With DFT-r2SCAN, we obtain for hexagonal ZrBe2H2 [P6/mmm, hexagonal] an energy of formation of -0.3 eV per atom. Calculations on rhombohedral InP3 [R-3m, rhombohedral] with DFT-r2SCAN yield an energy of formation of -0.1 eV per atom. Calculations on ThPtBe [P4/nmm] with DFT-r2SCAN yield an energy of formation of -0.8 eV per atom. Calculations on monoclinic InSbBr6 [C2, monoclinic] with vdW-DF-cx yield an energy of formation of -0.7 eV per atom. Calculations on Ag7Sn [Fm-3m] with DFT-r2SCAN yield an energy of formation of 0.0 eV per atom. With DFT-PBEsol, we obtain for rhombohedral ordered Rb0.5Na0.5MgF3 [R3, rhombohedral] an energy of formation of -3.2 eV per atom. Calculations on Sc2TiN3 [P-3m1] with DFT-PBEsol yield an energy of formation of -2.0 eV per atom. With DFT-r2SCAN, we obtain for tetragonal Tb3Rh4In [P4/mmm, tetragonal] an energy of formation of -0.8 eV per atom. Calculations on monoclinic USb2O6 [C2/m, monoclinic] with r2SCAN+rVV10 yield an energy of formation of -2.3 eV per atom. Calculations on tetragonal NaCa2 [I4/mmm, tetragonal] with DFT-PBEsol yield an energy of formation of 0.0 eV per atom. Calculations on tetragonal YTh2 [I4/mmm, tetragonal] with DFT-r2SCAN yield an energy of formation of 0.1 eV per atom. With r2SCAN+rVV10, we obtain for Bi2AuGeTe5 [P2/m] an energy of formation of -0.1 eV per atom. With r2SCAN+rVV10, we obtain for Mg2Pt [Fm-3m] an energy of formation of -0.6 eV per atom. In experiments on Mg2Pt (I4/mcm), the formation enthalpy is -195.6 kJ/mol (powder, 298 K, solution calorimetry in tin). Calculations on hexagonal Sr3NiGe5 [P-62m, hexagonal] with DFT-PBEsol yield an energy of formation of -0.6 eV per atom. With DFT-r2SCAN, we obtain for tetragonal Ti2CuSb3 [P-4m2, tetragonal] an energy of formation of -0.3 eV per atom. With DFT-r2SCAN, we obtain for triclinic NbP2O7 [P-1, triclinic] an energy of formation of -2.4 eV per atom. With DFT-r2SCAN, we obtain for trigonal OsCu2Be3 [P-3m1, trigonal] an energy of formation of -0.1 eV per atom. With DFT-r2SCAN, we obtain for ThPd5 [P6/mmm] an energy of formation of -0.6 eV per atom. With r2SCAN+rVV10, we obtain for ScTaS4 [P2] an energy of formation of -1.5 eV per atom. With DFT-r2SCAN, we obtain for half-Heusler NbFeSb an energy of formation of -0.3 eV per atom. With r2SCAN+rVV10, we obtain for proustite Ag3AsS3 an energy of formation of -0.2 eV per atom. Measurements on it find a formation enthalpy of -121.4 kJ/mol (powder, 298 K, EMF with solid electrolyte). With r2SCAN+rVV10, we obtain for tetragonal Na2PdSn3 [P4/mmm, tetragonal] an energy of formation of -0.3 eV per atom. Calculations on rhombohedral Cs3Ag3As2 [R-3m, rhombohedral] with DFT-PBEsol yield an energy of formation of -0.3 eV per atom. Calculations on trigonal HfTiO [P3m1, trigonal] with DFT-r2SCAN yield an energy of formation of -1.9 eV per atom. Calculations on tetragonal CuInGeSe4 [I-4, tetragonal] with r2SCAN+rVV10 yield an energy of formation of -0.4 eV per atom. With r2SCAN+rVV10, we obtain for Hg2CdO2(SO4) [P-1] an energy of formation of -1.2 eV per atom. With DFT-r2SCAN, we obtain for orthorhombic ordered Ba0.5Sr0.5O [Pmmn, orthorhombic] an energy of formation of -2.8 eV per atom. Calculations on orthorhombic KBiMo2O8 [I222, orthorhombic] with DFT-r2SCAN yield an energy of formation of -2.1 eV per atom. Calculations on cubic Cs3TlF4 [Pm-3m, cubic] with r2SCAN+rVV10 yield an energy of formation of -2.6 eV per atom. With DFT-r2SCAN, we obtain for cubic LiMgAgHg [F-43m, cubic] an energy of formation of -0.3 eV per atom. Calculations on trigonal Cs2TlI3 [P-3m1, trigonal] with DFT-r2SCAN yield an energy of formation of -1.4 eV per atom. Calculations on cubic Ti4Re3Al [Im-3m, cubic] with DFT-r2SCAN yield an energy of formation of -0.5 eV per atom.